Calculated properties

Task: estimate the SevenNet-0 (machine-learned potential) result for cubic PdSe2 (palladium diselenide) [No. 205].
Answer: volume 20.3 Å³ per atom
As measured, PdSe2 (Pbca) has a volume of 21.20 Å³/atom (diffraction).

Q: What does PET-OMat-S+D3(BJ) (machine-learned potential) give for trigonal HgZn2Te3 [No. 156]?
A: The volume is 30.4 Å³ per atom.